| crystal | space group | experiment | method | remark | volume [Å³ per atom] |
|---|---|---|---|---|---|
| Ba2SeH2 | I4/mmm | - | DFT-PBEsol | - | 23.4 |
| Ni5AsTe2 | I4/mmm | - | r²SCAN+rVV10 | - | 16.1 |
| Ir2Sr3BaO8 | Amm2 | - | DFT-r2SCAN | - | 14.3 |
| ZrTl4Te4 | C2/m | - | MACE-MPA-0 (machine-learned potential) | doubtful: it relaxed to a cell whose proportions differ from the given one's by over 8% | 36.4 |
| Pb2Cs2IBr5 | Cm | - | DFT-r2SCAN | - | 40.4 |
| Sn6Cu3Co | P21/c | - | PET-OMat-S (machine-learned potential) | - | 20.4 |
| Sr2ZnPBi | Cmc21 | - | DFT-r2SCAN | - | 29.2 |
| Ni8Te | I4/mmm | - | DFT-r2SCAN | - | 11.5 |
| Co3V | Pm-3m | Co3V (P6/mmm): volume 11.21 Å³/atom (diffraction) | PET-OMat-S (machine-learned potential) | - | 10.9 |
| Pd2Mo | R-3m | - | DFT-PBEsol | - | 14.7 |
| rhombohedral CeBaO3 | R-3c | volume 17.32 Å³/atom (diffraction) | MACE-MPA-0 (machine-learned potential) | - | 17.5 |
| Au3Ag9Pd2Mg2 | Amm2 | - | DFT-r2SCAN | - | 17.0 |